- monoclinic Be$_{3}$(PO$_{4}$)$_{2}$·2H$_{2}$O (space group C2/c, No. 15): HSE06 calculated lowest direct bandgap 8.02 eV
- orthorhombic Pd$_{3}$NaH$_{2}$ (space group Cmmm, No. 65): r²SCAN calculated bandgap energy 0.00 eV
- CdAl4As4S (space group Cm): r²SCAN+rVV10 shear elastic modulus 38 GPa, modulus of elasticity in tension 97 GPa
- orthorhombic Ag$_{3}$Tm$_{2}$KSe$_{5}$ (space group Cmcm, No. 63): r²SCAN+rVV10 (remark: 4f moments left out) magnetization M 0.00 Bohr magnetons per atom
- ZrNiSi2 (space group Cmcm): r²SCAN ΔH$_{f}$ -0.77 eV/atom
- orthorhombic Li$_{2}$Si$_{2}$O$_{5}$ (space group Ccc2, No. 37): r²SCAN+rVV10 shear elastic modulus 52 GPa, modulus of elasticity in tension 130 GPa; vs experiment: Young's modulus 122 GPa (polycrystal, 295 K, ultrasonic resonance); Li2Si2O5 (amorphous): shear modulus 30 GPa
- monoclinic Nb$_{2}$TeSe$_{2}$ (space group P2$_{1}$/m, No. 11): r²SCAN magnetization M 0.00 Bohr magnetons per atom
- 6H-Ta$_{2}$Ba$_{4}$O$_{9}$ (space group P6$_{3}$/m, No. 176): HSE06 calculated bandgap energy 5.59 eV
- LaBiOSe2 (space group P4/nmm): vdW-DF3-opt2 calculated density 6.94 g/cm^3
- Al4FeDy (space group Pmma, No. 51): r²SCAN B$_{0}$ 94 GPa
- rhombohedral AgNi$_{8}$Sc$_{3}$ (space group R3m, No. 160): r²SCAN, Reuss's bound at 300 K r2SCAN-calculated K$_{Reuss}$ at 300 K 152.6 GPa
- orthorhombic Sc$_{2}$Si (space group Pnma, No. 62): r²SCAN+rVV10 calculated bandgap energy 0.00 eV
- orthorhombic CuSr$_{2}$F$_{6}$ (space group Cmce, No. 64): r²SCAN+DMFT at 600 K magnetic-ion contribution to the states at the poorer edge of the DMFT gap (0 if there is no gap or a wide band sets it) 67 %
- Pt4SeS3 (space group P-4m2): r²SCAN B$_{0}$ 137 GPa
- trigonal Ga$_{2}$Ti$_{6}$N (20$\bar{2}$1) (space group P$\bar{3}$m1, No. 164): r²SCAN work function 3.95 eV
- Hf3SiO8 (space group P-43m), (111) surface: r²SCAN γ$_{surf}$ 1.49 J/m²
- monoclinic GaAuI$_{4}$ (space group P2/c, No. 13): optB86b-vdW magnetization M 0.00 Bohr magnetons per atom
- hexagonal SnZnTi$_{6}$ (space group P$\bar{6}$m2, No. 187): r²SCAN shear elastic modulus 43 GPa, modulus of elasticity in tension 115 GPa
- monoclinic Cu$_{2}$SiSe$_{3}$ (space group Cc, No. 9), carriers: electrons: HSE06 with spin-orbit coupling where it matters, over all directions m$_{e}$* 0.18 m0
- Ba2Sb2O7 (space group Imma), (110) surface: r²SCAN (remark: may be polar) γ$_{surf}$ 1.08 J/m²
- Ge3Se4 (space group P212121), start: HSE06: GW (G0W0@HSE06) calculated bandgap energy 1.29 eV
- tetragonal AgPt$_{4}$Fe$_{3}$ (space group P4/mmm, No. 123): r²SCAN largest site-resolved magnetic moment 3.33 μB, volume magnetization μ$_{0M}$ 1.11 T, absolute value of the spin polarization at E$_{F}$ 52 %, energetic preference for ferromagnetism over the lowest-lying alternative ordering 5 meV per magnetic atom
- monoclinic CuLa$_{3}$O$_{6}$ (space group P2/m, No. 10): r²SCAN+U calculated density 6.43 g/cm^3, formation energy with respect to competing phases 8 meV per atom
- orthorhombic SrS$_{3}$ (space group Aea2, No. 41): diffusion Monte Carlo on cohesion (with LDA's fixed nodes, against r²SCAN) diffusion Monte Carlo correction to the cohesive energy -0.07 eV/atom